Simulation summary

compound & symmetry & system & measured & functional & remark & result \\
\hline
SnGeSe2 & P4/mmm & - & - & rSCAN & - & mean atomic volume 25 Å³/atom \\
benitoite (BaTiSi$_3$O$_9$) & - & +0.5% biaxial strain parallel to (10$\bar{1}$0) & - & r2SCAN & - & E$_{strain}$ 0.381 meV per atom; average in-plane stress (tensile positive) 1.182 GPa \\
monoclinic ordered In$_{0.5}$Al$_{0.5}$P & Cm, no. 8 & - & In0.5Al0.5P (zincblende random alloy, F-43m): smallest direct gap = 2.6 eV (film, low-temperature optical absorption) & HSE06@PBE & - & calculated smallest direct gap 2.375 eV \\
GaB2N2Sb & P3m1 & - & - & PBEsol & - & ΔE$_f$ 0.3 eV/atom \\
hexagonal RhCo & P$\bar{6}$m2, no. 187 & +0.5% biaxial strain parallel to (11$\bar{2}$0) & - & PBEsol & - & net magnetic moment μ 1.2 μ_B/atom \\
rhombohedral ordered AlP$_{0.75}$As$_{0.25}$ & R3m, no. 160 & strained +4.5% in shear between [1$\bar{1}$00] and [0001] & - & HSE03 & - & calculated bandgap 1.7 eV \\
tetragonal Ba$_2$TiSnO$_6$ & P4/mmm, no. 123 & -0.5% biaxial strain parallel to (001) & - & PBE & - & E$_{strain}$ 0.733 meV per atom; average in-plane stress (tensile positive) -1.470 GPa \\
CdZn3S2Te2 & Cmm2 & +1.5% uniaxial strain along [001] & - & rSCAN & - & calculated bandgap 1.1 eV \\
monoclinic Ga$_2$Al$_2$N$_3$As & Cm, no. 8 & uniaxially strained by -0.75% along [001] & - & r2SCAN & - & near-Fermi-level density of states (DOS, window half-width ≈ 0.2 eV) 0.040 states/eV per atom \\
BiSbI6 & - & sheet, +2% uniaxial strain along a shortest lattice vector & - & HSE06 & - & calculated smallest direct gap 3.007 eV \\
CdZnS2 & P-4m2 & - & - & LDA & - & calculated bandgap 1.4 eV \\
Mo3AlC2 & P63/mmc & -2.4% biaxial strain in the (0001) plane & - & r2SCAN & - & lattice parameter a 2.976 Å; unit cell dimension c 18.92 Å; density ρ 7.758 g/cm3; mean nearest-neighbour distance 2.219 Å; shortest Mo–X distance (X in the first shell) 2.083 Å; distance from Mo to its farthest first-shell neighbor 2.174 Å \\
rhombohedral Al$_4$C$_3$ & - & - & - & PBE & - & orientationally averaged effective hole mass (harmonic average) 0.723 m_e \\
Cs2NaAlCl6 & Fm-3m & -2% biaxial strain in the (001) plane & - & PBE0@PBE & - & calculated bandgap 6.4 eV \\
trigonal TaWSSe$_3$ & P3m1, no. 156 & +0.75% biaxial strain parallel to (0001) & - & PBE+D3(BJ) & - & out-of-plane strain normal to (0001) -0.200 % \\
TaSe2 & - & sheet, +2% uniaxial strain in its plane, at right angles to a shortest lattice vector & - & PBEsol & - & workfunction 5.5 eV \\
Ga3PSb2 & P3m1 & +3% uniaxial strain along [11-20] & - & PET-OMAD-S (machine-learned potential) & - & E$_{strain}$ 5.072 meV per atom; uniaxial normal stress (compression negative) 2.111 GPa \\
tetragonal Pb$_2$FeHgO$_4$ & P4/mmm, no. 123 & - & - & PBEsol & - & net magnetic moment μ 0.4 μ_B/atom \\
hexagonal GaWN$_2$ & P6$_3$/mmc, no. 194 & in the unit cell of FeWN$_2$ & - & WC & - & near-Fermi-level density of states (DOS, window half-width ≈ 0.4 eV) 0.348 states/eV per atom \\
CdCl2-type CoCl2 & R-3m & - & - & rVV10 & - & net magnetic moment μ 1.0 μ_B/atom \\
HfS$_2$ & - & free-standing 2D crystal & - & PBE & - & average in-plane Young's modulus Y$_{2D}$ 82.22 N/m \\
tetragonal ordered Ba$_{0.5}$Sr$_{0.5}$Ti$_{0.5}$Hf$_{0.5}$O$_3$ & I$\bar{4}$, no. 82 & - & - & PBEsol & - & mean atomic volume 13 Å³/atom \\
hexagonal MoCrB$_4$ & P6/mmm, no. 191 & uniaxially strained by +2.25% along [1$\bar{1}$00] & - & WC & - & net magnetic moment μ 0.0 μ_B/atom \\
rhombohedral Be$_3$MgS$_2$Se$_2$ & R3m, no. 160 & - & - & PBEsol & - & effective mass of electrons 0.38 m_e \\
cubic ordered PbZr$_{0.5}$Ti$_{0.5}$O$_3$ & Fm$\bar{3}$m, no. 225 & - & - & r2SCAN & doubtful & effective mass of electrons 0.78 m_e \\
BaPbZr2O6 & Cm & - & - & r2SCAN & doubtful & orientationally averaged effective hole mass (harmonic average) 1.587 m_e \\
Mg4OsN4 & P-43m & - & - & LAK & doubtful & net magnetic moment μ 0.1 μ_B/atom \\
monoclinic ordered SnS$_{0.6}$Se$_{1.4}$ & Cm, no. 8 & - & - & B3LYP & - & calculated bandgap 1.6 eV \\
Cd4SSe2Te & P3m1 & -1% biaxial strain in the (0001) plane & - & HSE06 & - & calculated bandgap 0.6 eV \\
Nb6PbSn & Pm-3 & - & - & SCAN & doubtful: it includes the strain energy of another functional's geometry & ΔE$_f$ -0.1 eV/atom \\
monoclinic Ta$_2$VC$_3$ & C2/c, no. 15 & - & - & PET-OMat-S (machine-learned potential) & - & Hill-averaged shear modulus G$_H$ 175.1 GPa; Young's modulus (Voigt–Reuss–Hill average) 437.5 GPa; highest Γ-point phonon frequency of the simulation cell 734.8 1/cm; total energy with respect to the Immm-ordered phase -3.165 meV per atom; Poisson's ratio (Voigt–Reuss–Hill average) 0.250; longitudinal sound velocity v$_l$ (polycrystalline) 6.701 km s⁻¹ \\
monoclinic ordered Si$_{0.5}$Ge$_{0.5}$ & Cm, no. 8 & - & Si0.5Ge0.5 (alloy, amorphous): optical gap = 1.43 eV (film, hydrogenated a-Si,Ge:H, about 50 at.% Ge, magnetron sputtered, Tauc plot) & GFN1-xTB (tight binding) & - & calculated bandgap 0.3 eV \\